DFT results

At the r²SCAN+D3(BJ) level, trigonal ordered Zr₀.₅Ti₀.₅S₁.₅Se₀.₅ (space group P3m1) shows a volume of 21.7 Å³/atom.
At the BLYP level, Co3NiGe4 (space group R3) shows a volume of 14.0 Å³/atom.
Experimentally, unstrained SiC (R3m) has a volume of 10.33 Å³/atom (diffraction). At the PET-OMat-S (machine-learned potential) level, trigonal silicon carbide (space group P3m1) (+2% uniaxial strain along [0001]) shows a volume of 10.7 Å³/atom.
At the GFN1-xTB (tight binding) level, rhombohedral ordered Sn₀.₂₅Si₀.₂₅Ge₀.₅ (space group R3m) (+1% biaxial strain in the (10-10) plane) shows a volume of 25.6 Å³/atom.
According to DFT-r2SCAN, trigonal ordered CdS₀.₂₅Se₀.₅Te₀.₂₅ (space group P3m1) (-0.5% biaxial strain in the (0001) plane) has a volume of 29.4 Å³/atom.
At the DFT-PBE level, trigonal Al₃NP₂ (space group P3m1) (-1.5% biaxial strain in the (0001) plane) shows a volume of 16.8 Å³/atom.
According to MACE-MPA-0 (machine-learned potential), orthorhombic BaPbSn₂O₆ (barium lead tin oxide) (space group Imm2) has a volume of 14.4 Å³/atom.
At the PBE+D3(BJ) level, trigonal ordered SnS₀.₅SeTe₀.₅ (space group P3m1) (at 8 GPa) (remark: doubtful: the k-mesh, or the interpolation on it, may be too coarse) shows a volume of 22.1 Å³/atom.
At the DFT-PBE level, cubic ordered Mg₀.₂₅Zn₀.₇₅O (space group Pm3̄m) shows a volume of 10.1 Å³/atom.
According to DFT-r2SCAN, tetragonal MgSrO₄ (magnesium strontium oxide) (space group I422) has a volume of 11.6 Å³/atom.
According to BLYP, monoclinic ordered Ge₀.₅Si₀.₅O₂ (space group Cc) has a volume of 15.4 Å³/atom.
At the PET-MAD-S 1.6 (machine-learned potential) level, cubic La₃Pt₃Sb₄ (lanthanum platinum antimonide) (space group I4̄3d) shows a volume of 25.2 Å³/atom.